We ran LDA on LaAg2Ga2 [I4/mmm] and found that its average volume per atom is 20 Å³ per atom. When L12 Fe3Ge (-1.6% equibiaxial strain in (001)) is calculated with PBEsol, the average volume per atom is 11 Å³ per atom. When unstrained Fe3Ge (P63/mmc) is measured, the volume is 12.21 Å³/atom (diffraction). We ran r2SCAN on Ga5N3As2 [R3m] (at 2.5 gigapascals) and found that its average volume per atom is 15 Å³ per atom. When LaCu2Zn3 [P6/mmm] is calculated with r²SCAN+SOC, the average volume per atom is 17 Å³ per atom.